Computed values

Compound & Space group & Case & Theory & Remark & Result & experiment \\
\hline
Ga$_{7}$HgAs$_{8}$ & P-4m2, no. 115 & long dopant–dopant distance & GFN1-xTB (tight binding) & - & energy of the pair relative to the two isolated defects 0.386 eV & - \\
O3-lithium cobalt oxide & - & (0001) biaxial strain, ε$_{∥}$ = +2% & DFT-PBE & - & unit-cell parameter a 2.905 Å; c 13.86 Å & unstrained LiCoO2 (HT-LCO, layered, R-3m): a = 2.816, c = 14.08 Å \\
SiGe & C2/c & (001) surface, 7.2 Å film, hydrogen-capped & DFT (LDA) & - & electron affinity (EA) 3.5 eV & - \\
W3MoS8 & Imm2 & neutral W vacancy (site 1 of 2), 24-atom cell, from the pure elements & PET-OMat-S+D3(BJ) (machine-learned potential) & - & ΔE$_{f}$ 6.4 eV & - \\
hexagonal InGaO3 & P63/mmc & - & DFT-PBEsol & - & theoretical electronic band gap 1.5 eV & InGaO3 (β-Ga2O3 type, C2/m): band gap 3.3 eV (approximate) \\
tin monophosphide (SnP) & I4mm, no. 107 & (100) slab, 7.6 Å thick layer & PW91 & - & average DOS within approximately ±0.2 eV of the Fermi level 0.406 states/eV per atom & - \\
CdHgSSe & R3m & (11-20) surface, 8.5 Å film & HSE03 & - & electron affinity (EA) 4.4 eV & - \\
hexagonal lanthanum chloride & - & (0001) slab, 8.7 Å thick layer & HSE06@PBE & - & ionization energy 8.1 eV & - \\
zinc telluride (ZnTe) & - & (110) slab, 13.1 Å thick layer & DFT-PBEsol & - & ionization energy 5.2 eV & ionisation energy 5.75 eV ((110) face) \\
InSbTe$_{3}$ & R3m, no. 160 & ultrathin sheet, number of layers: 1 & optB88-vdW & doubtful & electron affinity (EA) 4.7 eV & - \\
Al$_{4}$N$_{3}$P & P3m1, no. 156 & S$_\text{P}$ defect, 1 of 4 replaced & PBE+D3 & doubtful: it includes the strain energy of another functional's geometry & energy of substitution -0.7 eV & - \\
WMoS$_{4}$ & P-6m2, no. 187 & V$_\text{Mo}$ (q = 0) defect, 24-atom simulation cell & DFT-PBEsol & doubtful & net spin magnetisation per cell 0.000 Bohr magnetons; highest spin moment of any atom 0.000 Bohr magnetons & - \\
Bi$_{3}$SbSeTe$_{5}$ & P1, no. 1 & - & PBEsol0 & - & theoretical largest E$_{g}$ near the Fermi energy 1.065 eV; theoretical gap between the highest occupied and lowest unoccupied levels 1.065 eV & - \\
Pb$_{2}$SSe & R-3m, no. 166 & - & HSE06@PBE & - & theoretical electronic band gap 0.6 eV & PbS0.5Se0.5 (alloy, Fm-3m): band gap 0.33 eV (300 K) \\
Pt$_{2}$GeSi & Pmn2$_{1}$, no. 31 & (100) slab, 7.3 Å thick layer & DFT-PBE & - & average DOS within approximately ±0.2 eV of the Fermi level 0.411 states/eV per atom & - \\
AlN & F-43m & (110) surface, 9.3 Å film & PBE+D3 & doubtful: it includes the strain energy of another functional's geometry & surface formation energy 2.6 J m-2 & - \\
PdSn$_{4}$ & Ccce, no. 68 & - & DFT (r2SCAN) & - & average DOS within approximately ±0.2 eV of the Fermi level 0.318 states/eV per atom & - \\
cinnabar-type cadmium telluride & - & (10-10) slab, 13.3 Å thick layer & DFT-PBE & - & ionization energy 4.6 eV & CdTe (phase not stated): ionisation energy 5.78 eV (photothreshold) \\
Mo$_{3}$FeAl$_{2}$ & P4mm, no. 99 & - & DFT-PBEsol & - & net magnetization 0.1 μB per atom & - \\
MgHgZnTe$_{3}$ & P3m1, no. 156 & - & DFT-PBEsol & without LO-TO splitting & maximum zone-center phonon frequency (no LO-TO splitting) 259 cm-1 & - \\
In$_{3}$GaSe$_{4}$ & P3m1, no. 156 & - & PBE+D3(BJ) & - & unit-cell parameter a 3.960 Å; c 16.55 Å & - \\
In$_{2}$AlAsSb$_{2}$ & P3m1, no. 156 & (11-20) slab, 9.0 Å thick layer & DFT-PBE & - & ⟨d$_{NN}$⟩ 2.679 Å; film thickness (nucleus to nucleus) 7.784 Å; shortest interatomic distance 2.494 Å & - \\
MgZn$_{4}$O$_{5}$ & R3m, no. 160 & V$_\text{O}$ (q = 0) defect (site 2 of 5), pure-element reservoirs, 30-atom supercell & DFT (r2SCAN) & - & ΔE$_{f}$ 5.8 eV & - \\
ScTi$_{3}$N$_{4}$ & R-3m, no. 166 & Nb$_\text{Ti}$ defect (site 1 of 2), 8.33% Nb substitution & DFT-PBEsol & - & average DOS within approximately ±0.4 eV of the Fermi level 0.351 states/eV per atom & - \\
hafnium(IV) nitride (Hf$_{3}$N$_{4}$) & Fd-3m, no. 227 & V$_\text{Hf}$ (q = 0) defect (6-fold site), 28-atom simulation cell & DFT-PBEsol & doubtful: the moment doesn't fit the electron count, so bands are partly filled on this k-mesh & net spin magnetisation per cell 0.760 Bohr magnetons; highest spin moment of any atom 0.088 Bohr magnetons & - \\
Al2TeSe & - & sheet & PBE+D3(BJ) & doubtful & electron affinity (EA) 3.6 eV & - \\
platinum digermanide (PtGe$_{2}$) & Pnnm, no. 58 & (100) slab, 8.6 Å thick layer & DFT-PBEsol & - & average DOS within approximately ±0.2 eV of the Fermi level 0.640 states/eV per atom & - \\
GeSiN$_{2}$O & Cc, no. 9 & (010) slab, 11.2 Å thick layer & DFT (LDA) & - & theoretical lowest direct bandgap 2.470 eV & - \\
rutile titanium dioxide & P4$_{2}$/mnm, no. 136 & (001) slab, 7.4 Å thick layer & hybrid DFT (HSE06) & - & theoretical lowest direct bandgap 3.218 eV & bulk TiO2 (rutile, P42/mnm): smallest direct gap 3.2 eV \\
Al$_{5}$P$_{4}$As & I-4, no. 82 & (100) slab, 13.2 Å thick layer & revPBE & doubtful: it includes the strain energy of another functional's geometry & surface formation energy 1.4 J m-2 & - \\
Fe$_{2}$Ni & Immm, no. 71 & (010) slab, 5.1 Å thick layer & PET-OMat-S (machine-learned potential) & - & surface formation energy 2.4 J m-2 & - \\
BiSbSTe2 & C2/m & - & DFT-PBE & - & V/N 34 Å^3/atom & - \\